Calculated properties

- Pb3W2O9 in C2, #5: r2SCANh magnetization M 0.00 μB/atom
- HBr (hydrogen bromide) in Pnma, #62: r2SCAN+D4 volume 22.6 Å3/atom; vs experiment: HBr (Cmc21): volume = 23.36 Å³/atom (diffraction)
- Pt5Zn4Ga in Pmmm, #47, (011) facet: DFT (r2SCAN) surface energy per unit area 1.30 J/m2
- ZnNiO2 in P4/mmm, temperature: 300: Boltzmann equation in r2SCAN+U r2SCAN+U BTE mode-averaged phonon linewidth normalized by frequency at 300 K 3.20 %, proportion of κ_lat due to intermode phonon tunnelling at 300 K (Boltzmann transport, r²SCAN+U) 1.84 %